[PET-OMat-S (machine-learned potential)] hexagonal NiCo5Ge3 (P63/mcm): G_H = 45.88 GPa, Hill-averaged Young's modulus = 127.4 GPa, elastic stiffness coefficient c11 = 283.7 GPa, elastic stiffness coefficient c12 = 209.8 GPa, elastic stiffness coefficient c13 = 104.2 GPa, elastic stiffness coefficient c33 = 320.3 GPa
[HISS] rhombohedral YZrTiNi9 (R3m), +2% (0001) biaxial strain: mean density of states in a window of roughly ±0.4 eV centred on E_F = 0.589 states/eV per atom
[HSE06] orthorhombic MgGa2SnN4 (Pmm2), -2.4% [010] uniaxial strain: V/N = 12.5 Å3/atom
[HSE06] tetragonal NpS2 (P4/nmm): mean density of states in a window of roughly ±0.2 eV centred on E_F = 0.264 states/eV per atom, electron spin polarization in an energy window around E_F = 44.70 %, maximum local spin moment = 3.515 μ_B
[r²SCAN] tetragonal Fe3Co4Ga (P4/mmm): net magnetization = 1.87 μB/atom
[rev-vdW-DF2] monoclinic Sc2SnGeSb2Te8 (Pm): E_f = -0.53 eV/atom
[PBEsol] orthorhombic Al3Sb2Se (Immm): bulk modulus = 71 GPa
[r²SCAN] cubic BeTe (F-43m), +0.8% (111) biaxial strain: CBM effective mass = 0.36 m0
[r²SCAN+D3(BJ)] trigonal V2Sn3Se10 (P-3m1), at 8 gigapascals: cell length a = 3.605 angstrom, c-axis length = 27.55 angstrom, density = 6.682 g/cm^3, mean distance to the closest neighbouring atom = 2.580 angstrom, minimum distance from V to its nearest neighbors = 2.501 angstrom, maximum first-shell bond length around vanadium = 2.501 angstrom
[LDA] monoclinic NaOsOBr4 (C2/m): calculated band gap E_g = 0.00 eV
[PBEsol] trigonal InGa3Al4N8 (P3m1), +2.25% [0001] uniaxial strain: CBM effective mass = 0.27 m0
[GAM] monoclinic NaMnO2 (P2/c): maximum local spin moment = 3.700 μ_B [observed: NaMnO2 (C2/m): ordered moment 2.92 μB (for Mn, neutron powder diffraction)]
[AM05] trigonal RuCu3Al6 (P3m1): V/N = 14.8 Å3/atom
[PBEsol] Sc4IrCoPd2 (R-3m): V/N = 16.4 Å3/atom
[PBEsol] orthorhombic V15Co (Cmmm): bulk modulus = 203 GPa [observed: V0.9375Co0.0625 (alloy, Im-3m): bulk modulus 173 GPa (ultrasonic pulse-echo)]
[HSE12s] rhombohedral KIn2TiCl6 (R3): calculated band gap E_g = 0.00 eV
[r²SCAN+rVV10] tetragonal CO2 (P42/mnm), starting from the P42/mnm structure: G_H = 5.38 GPa, Hill-averaged Young's modulus = 13.88 GPa, relative energy E_rel (reference: Pbcn structure) = -4.79 meV/atom, isotropic Poisson ratio (VRH) = 0.289 [observed: CO2 (Pa-3): Poisson's ratio 0.26 (80 K); CO2 (solid, Pa-3): Young's modulus 13.12 GPa (80 K)]
[PET-OMat-S (machine-learned potential)] cubic Ca6SnSiO2 (Fm-3m): V/N = 22.0 Å3/atom
[HSE06] trigonal Ge3Sn4C5 (P3m1): calculated band gap E_g = 0.00 eV
[r²SCAN] trigonal Sr3Fe2PbO9 (P-3m1): mean density of states in a window of roughly ±0.4 eV centred on E_F = 0.098 states/eV per atom, electron spin polarization in an energy window around E_F = 78.95 %, maximum local spin moment = 3.433 μ_B
[HSE06] CdZn4S2Se3 (R3m), -1.2% biaxial strain in the (0001) plane: calculated band gap E_g = 2.36 eV
[HSE06] trigonal NiAgCuAl5 (P3m1): mean density of states in a window of roughly ±0.2 eV centred on E_F = 0.202 states/eV per atom
[WC] orthorhombic LaYO3 (Imma), +2% (100) biaxial strain: calculated smallest direct gap = 3.417 eV
[r²SCAN] tetragonal Co4ZnGa3 (P4/mmm): elastic stiffness coefficient c33 = 292.2 GPa, elastic stiffness coefficient c44 = 131.6 GPa, isotropic Poisson ratio (VRH) = 0.278, longitudinal acoustic velocity (polycrystalline average) = 6.018 km s⁻¹, polycrystalline transverse sound velocity = 3.337 km s⁻¹, Debye temperature from elastic wave velocities = 490.8 K
[HISS] Mg5Ag6Al (Immm): V/N = 18.0 Å3/atom
[r²SCAN+rVV10] triclinic Ag2Mo2O7, +1% (100) biaxial strain: V/N = 13.3 Å3/atom [observed: unstrained Ag2Mo2O7 (P-1): volume 13.36 Å³/atom (diffraction)]
[PET-MAD-S 1.6 (machine-learned potential)] monoclinic RbTaP2O8 (C2/m), +1.5% [001] uniaxial strain: strain energy per atom = 0.329 meV/atom, uniaxial stress (+ tensile, − compressive) = 0.433 GPa
[HSE06] tetragonal Ni2MnFe (P4/mmm) (remark: doubtful: it includes the strain energy of another functional's geometry): energy relative to the Pmmm ordering = 58.71 meV/atom
[SG4] rhombohedral W5Al2C3 (R-3m): mean density of states in a window of roughly ±0.2 eV centred on E_F = 0.627 states/eV per atom
[WC] tetragonal WO3 (P4/ncc), -1.5% [001] uniaxial strain (remark: doubtful: the cell's symmetry or starting geometry may have kept it from a lower structure): CBM effective mass = 0.22 m0 [observed: unstrained WO3 (P21/c): electron mass 0.9 m_e (298 K, approximate value)]
[LDA] hexagonal Re3Se2Te4 (P-6m2), cell parameters taken from W3Se2Te4: mean density of states in a window of roughly ±0.2 eV centred on E_F = 1.001 states/eV per atom
[SevenNet-l3i5 (machine-learned potential)] orthorhombic YFeCo (Imma): E_f = -0.20 eV/atom